At the r2SCAN level, chalcopyrite CuBSe2 (-1.5% biaxial strain in the (100) plane) shows a volume of 17 Å³/atom. At the HSE06 level, As2O2Se [I4/mmm] (remark: doubtful: it includes the strain energy of another functional's geometry) shows a formation energy of -0.4 eV/atom. At the r2SCAN+D4 level, AlGa3N3Sb [Cm] shows a density of states within about 0.2 eV of the Fermi level of 0.026 states/eV per atom. At the r2SCAN+D3(BJ)-ATM level, Sc2O2IBr [C2/m] shows a volume of 21 Å³/atom. At the LDA level, HfCo3Al2 intermetallic [P4/mmm] shows a density of states within about 0.2 eV of the Fermi level of 0.535 states/eV per atom. At the WC level, GaBP2 [P-4m2] shows a formation energy of -0.2 eV/atom. According to HSE12s, Ti2MoAl5 intermetallic [Pmmm] has a lowest optical phonon at the zone centre (negative if imaginary) of 167.2 cm⁻¹. According to SevenNet-0 (machine-learned potential), LaPbO2F [P2_1/m] has a formation energy of -2.7 eV/atom. According to r2SCAN, Ti2Cu4Ni2B (titanium copper nickel boride) [I4/mmm] has a density of 7.424 g/cm³, a mean distance to the nearest neighbour of 2.114 Å, a lattice constant a of 5.224 Å, a lattice constant c of 7.837 Å and a mean distance from the Cu site to its first shell of neighbours of 1.990 Å. At the PBEsol level, Ni2CuAl intermetallic [I4/mmm] (+1% biaxial strain in the (001) plane) (remark: without LO-TO splitting) shows a highest zone-center phonon frequency of 333 cm-1. According to PBEsol, SnSr6GeO2 [Fm-3m] has a bulk modulus of 50 GPa. According to SevenNet-0 (machine-learned potential), LiCuGa2Se4 (lithium copper gallium selenide) [I-4] has a volume of 23 Å³/atom. At the PBEsol level, TiOs2Sn intermetallic [Fm-3m] (remark: without LO-TO splitting) shows a highest zone-center phonon frequency of 221 cm-1. According to PBEsol, NaBaBi intermetallic [F-43m] has a calculated band gap of 0.7 eV. According to PBEsol, Zr2NbIr2 [Immm] has a lowest optical phonon at the zone centre (negative if imaginary) of 56.11 cm⁻¹. According to HSEsol, Ti3Co2PtGe3 (titanium cobalt platinum germanide) [R32] has a volume of 14 Å³/atom. According to HSE06, YPd2As2 (yttrium palladium arsenide) [P-3m1] (on the lattice of YCu2As2) has a calculated band gap of 0.0 eV. According to PET-OMat-S (machine-learned potential), Pt3Zr3GeSi2 [Imm2] has a shear modulus (Hill average) of 63.66 GPa, a Young's modulus (Hill average) of 167.7 GPa, a highest zone-centre vibration of the computed cell of 304.0 cm⁻¹, a Poisson's ratio (Hill average) of 0.317, a longitudinal speed of sound in a polycrystal of 5.032 km/s and a transverse speed of sound in a polycrystal of 2.603 km/s. At the r2SCAN level, La6MoS12 (lanthanum molybdenum sulfide) [R-3] shows a formation energy of -2.0 eV/atom. According to mBEEF, Ca2La2Rh [P4/mmm] has a formation energy of -0.4 eV/atom. At the AM05 level, CoAu2CuSn2 intermetallic [Immm] (-0.75% uniaxial strain along [100]) (remark: not the ground state) shows a density of states within about 0.2 eV of the Fermi level of 0.635 states/eV per atom, a spin polarisation near the Fermi level of -32.97 % and a largest spin moment on one atom of 0.830 μB. According to r2SCAN, CaLi2SiSe4 [I-4] has a lowest optical phonon at the zone centre (negative if imaginary) of 57.27 cm⁻¹. At the HSE06 level, Pt2PbSrBa2O6 [Cm] (-1.6% biaxial strain in the (010) plane) shows a volume of 16 Å³/atom. In experiments on KO2Cl (Cmcm), the volume is 18.07 Å³/atom (293 K, diffraction). At the PET-MAD-S 1.6 (machine-learned potential) level, KO2Cl [Cmcm] shows a volume of 18 Å³/atom. In experiments on unstrained NbSrNO2 (alloy, I4/mcm), the band gap is 1.9 eV (optical absorption edge). According to HSEsol, NbSrNO2 [P4mm] (+3% shear strain between [100] and [001]) has a calculated band gap of 2.9 eV. According to PBEsol, ScNaS2 [R-3m] has a formation energy of -1.5 eV/atom. According to MACE-MPA-0 (machine-learned potential), In2Cu2Pt2TiZr [P-4m2] (remark: without LO-TO splitting) has a highest zone-center phonon frequency of 203 cm-1. According to LDA, Ge7C [Amm2] (+0.8% biaxial strain in the (001) plane) has a density of states within about 0.2 eV of the Fermi level of 0.101 states/eV per atom, an energy relative to the unstrained cell of 1.184 meV/atom and a mean in-plane stress, positive in tension of 1.209 GPa. At the PBEsol level, ScAu2Cd intermetallic [Fm-3m] shows a density of 12.47 g/cm³, a mean distance to the nearest neighbour of 2.878 Å, a lattice constant a of 6.646 Å and a mean distance from the Sc site to its 8 nearest neighbours of 2.878 Å. According to SevenNet-l3i5 (machine-learned potential), Ta4WRu3 intermetallic [I4/mmm] (remark: without LO-TO splitting) has a highest zone-center phonon frequency of 153 cm-1. At the r2SCAN level, Sr2PtZn [Amm2] shows an electron-phonon coupling constant λ of 0.241 and an electrons' mean free path at 300 K of 10.49 nm. At the r2SCAN level, Rb2SCl4IBr [I4mm] (remark: without LO-TO splitting) shows a highest zone-center phonon frequency of 327 cm-1.